{"compound": "Fe2Co4InSb", "space_group": "R-3m", "method": "PBE", "lattice constant a [Å]": 4.242, "c [Å]": 20.76, "crystal density [g cm⁻³]": 8.991, "mean nearest-neighbor separation [Å]": 2.569, "min. Fe–1NN distance [Å]": 2.563, "longest Fe–X distance (X = first-shell neighbor) [Å]": 3.038}
{"compound": "KMnP", "space_group": "P4/nmm", "system": "at a pressure of 2 GPa", "experimental value": "KMnP (P4/nmm) at ambient pressure: a = 4.275, c = 7.668 Å (diffraction)", "method": "PBE", "remark": "not the ground state", "lattice constant a [Å]": 3.747, "c [Å]": 9.855, "crystal density [g cm⁻³]": 3.001, "mean nearest-neighbor separation [Å]": 2.585, "min. K–1NN distance [Å]": 3.207, "longest K–X distance (X = first-shell neighbor) [Å]": 3.747}
{"compound": "WTi3Se5Te3", "space_group": "P3m1", "system": "at a pressure of 1 GPa", "method": "rVV10", "lattice constant a [Å]": 3.545, "c [Å]": 26.16, "crystal density [g cm⁻³]": 6.446, "mean nearest-neighbor separation [Å]": 2.659, "min. Se–1NN distance [Å]": 2.598, "longest Se–X distance (X = first-shell neighbor) [Å]": 2.612}
{"compound": "Ti2W3Cu", "space_group": "C2", "system": "at a pressure of 3 GPa", "method": "PBEsol", "lattice constant a [Å]": 5.118, "unit-cell edge length b [Å]": 8.021, "c [Å]": 4.967, "crystal density [g cm⁻³]": 13.05, "mean nearest-neighbor separation [Å]": 2.614, "min. W–1NN distance [Å]": 2.608}